{"formula": "ScCu2InO4", "sg": "P-3m1, trigonal", "case": "neutral scandium on the copper site (Sc_Cu), under -1% of biaxial strain in the (0001) plane, 32-atom cell, from the pure elements", "xc": "vdW-DF-cx", "remark": "doubtful: it includes the strain energy of another functional's geometry", "formation energy E_f [eV]": -2.08}
{"formula": "tungsten disilicide", "case": "(001)-oriented film, about 12 Å thick", "xc": "DFT-r2SCAN", "D(E) averaged from about 0.2 eV below to about 0.2 eV above EF [states/eV per atom]": 0.348}
{"formula": "CdZn2Te3(100) slab", "sg": "I-4m2, tetragonal", "case": "6.6 Å film", "xc": "HSE06@PBE", "ionization potential (IP) [eV]": 5.61}
{"formula": "rucklidgeite (PbBi2Te4)", "sg": "R-3m, rhombohedral", "case": "2D sheet, 2 layers", "xc": "BLYP", "ionization potential (IP) [eV]": 4.76}
{"formula": "Ag2Nb2N3F3", "sg": "C2", "xc": "DFT-PBEsol", "elastic Debye temperature θD [K]": 256.2}
{"formula": "In2GaAs3", "sg": "P3m1, trigonal", "xc": "DFT-PBE", "formation energy per atom [eV per atom]": -0.26}
{"formula": "hcp Cu", "sg": "P63/mmc", "case": "(0001) surface, 4.1 Å film", "xc": "WC", "D(E) averaged from about 0.2 eV below to about 0.2 eV above EF [states/eV per atom]": 0.340}
{"formula": "Fe2CoNi", "sg": "Pmmm, orthorhombic", "xc": "MACE-MPA-0 (machine-learned potential)", "bulk elastic modulus [GPa]": 147}
{"formula": "In3Ga3P5As", "sg": "Cm, monoclinic", "case": "zinc replacing indium (Zn_In) (next to 2 As and 2 P), 16.7% Zn", "xc": "DFT-PBE", "unit-cell edge length a [Å]": 13.45, "lattice constant b [Å]": 3.993, "lattice parameter c [Å]": 11.60, "mean distance between the dopant and its 4 nearest neighbours [Å]": 2.436, "volume change per atom [%]": -2.412}
{"formula": "InAlSb2(11-20) slab", "sg": "P3m1, trigonal", "case": "8.9 Å film", "xc": "revPBE", "remark": "doubtful: it includes the strain energy of another functional's geometry", "E_surf [J/m^2]": 0.32}
{"formula": "Fe2Pt3Ni3", "sg": "P4mm", "xc": "DFT-PBE", "D(E) averaged from about 0.4 eV below to about 0.4 eV above EF [states/eV per atom]": 0.949, "spin polarization ratio near the Fermi energy [%]": -50.12, "maximum site-projected spin moment [μ_B]": 3.067}
{"formula": "Co3Zn2O8", "sg": "P63mc, hexagonal", "case": "neutral zinc on the cobalt site (Zn_Co), 26-atom cell", "xc": "DFT-r2SCAN", "net magnetic moment of the simulation cell (spin only) [μ_B]": 6.999, "maximum site-projected spin moment [μ_B]": 0.914}
{"formula": "Na3Y3Se5S", "sg": "Cm, monoclinic", "xc": "DFT-PBEsol", "remark": "doubtful", "electron band mass [m0]": 0.49}
{"formula": "Li4NF", "sg": "I41/a", "case": "(001) surface, 9.8 Å film", "xc": "DFT-PBEsol", "E_surf [J/m^2]": 0.79}
{"formula": "MgZnSiO4", "sg": "Imma", "xc": "rigid-ion Morse (force field)", "bulk elastic modulus [GPa]": 189}
{"formula": "FeCo3(111) slab", "sg": "Pm-3m, cubic", "case": "8.0 Å film", "xc": "vdW-DF-cx", "calculated E_gap [eV]": 0.00}
{"formula": "ScTiH4", "sg": "R-3m, rhombohedral", "case": "neutral scandium on the titanium site (Sc_Ti), 24-atom cell", "xc": "DFT-r2SCAN", "D(E) averaged from about 0.4 eV below to about 0.4 eV above EF [states/eV per atom]": 0.245}
{"formula": "PbSnS2", "sg": "Amm2", "case": "sheet, 5 layers", "xc": "r²SCAN+rVV10", "remark": "doubtful", "vacuum work function [eV]": 2.56, "experiment": "Sn0.5Pb0.5S (alloy, orthorhombic layered (SnS type), Pnma): work function 4.2 eV (film, (100) face, UPS)"}
{"formula": "Hf2CN(10-10) slab", "sg": "R-3m, rhombohedral", "case": "4.6 Å film", "xc": "DFT (LDA)", "D(E) averaged from about 0.2 eV below to about 0.2 eV above EF [states/eV per atom]": 0.521}
{"formula": "GaAl3As4", "sg": "Amm2, orthorhombic", "case": "neutral aluminum on the gallium site (Al_Ga), 64-atom cell", "xc": "DFT-HSE06", "calculated max. energy gap near EF [eV]": 2.056, "calculated E_gap (HOMO-LUMO) [eV]": 2.056, "experiment": "undoped Ga0.25Al0.75As (alloy, F-43m): band gap 2.0 eV (300 K, indirect, Schottky barrier photoresponse)"}
{"formula": "monoclinic WO3", "sg": "P21/c", "case": "neutral O vacancy (site 6 of 6), 32-atom cell", "xc": "DFT-r2SCAN", "maximum host-atom displacement Δr_max [Å]": 0.239}
{"formula": "zinc-blende cadmium oxide", "case": "indium replacing cadmium (In_Cd), 1 in 16", "xc": "DFT-r2SCAN", "calculated E_gap (HOMO-LUMO) [eV]": 0.000}
{"formula": "K2SbNbO6", "sg": "Pmm2, orthorhombic", "case": "neutral oxygen vacancy (V_O) (site 5 of 5), 40-atom cell", "xc": "DFT-HSE06", "calculated max. energy gap near EF [eV]": 0.762, "calculated E_gap (HOMO-LUMO) [eV]": 0.476}
{"formula": "Nb3Te4", "sg": "P63/m, hexagonal", "case": "neutral tellurium vacancy (V_Te) (6-fold site), 28-atom cell, Nb-rich", "xc": "DFT-r2SCAN", "formation energy E_f [eV]": 1.93}
{"formula": "Ga4TeSe2S", "sg": "P3m1, trigonal", "case": "neutral selenium vacancy (V_Se) (site 1 of 2), 32-atom cell, from the pure elements", "xc": "PBE+D3(BJ)", "formation energy E_f [eV]": 3.00}
{"formula": "CoFe", "sg": "Cmme", "case": "(010) surface, 6.0 Å film", "xc": "DFT-PBE", "E_surf [J/m^2]": 2.26}
{"formula": "GaAl3O6", "sg": "R3, rhombohedral", "case": "neutral interstitial hydrogen (H_i), 40-atom cell, from the pure elements", "xc": "DFT-PBE", "formation energy E_f [eV]": 3.72}
{"formula": "willemite-II Si3N4", "sg": "I-43d", "case": "Ga substituting for Si, 1 in 12", "xc": "DFT-PBE", "remark": "doubtful", "net magnetic moment of the simulation cell (spin only) [μ_B]": 0.999}
{"formula": "In2GaAs2Sb(11-20) slab", "sg": "P3m1, trigonal", "case": "6.6 Å film", "xc": "DFT-PBE", "E_surf [J/m^2]": 0.39}
{"formula": "Cd2ZnS2Se", "sg": "P3m1, trigonal", "case": "neutral cadmium vacancy (V_Cd) (site 1 of 4), 36-atom cell, from the pure elements", "xc": "PET-OMat-S (machine-learned potential)", "formation energy E_f [eV]": 3.53}
{"formula": "AlGa2N3", "sg": "P-3m1, trigonal", "xc": "DFT-PBE", "average volume per atom [Å^3/atom]": 9.3}
{"formula": "Pt2SSe3", "sg": "P3m1, trigonal", "xc": "TPSS", "D(E) averaged from about 0.4 eV below to about 0.4 eV above EF [states/eV per atom]": 0.222}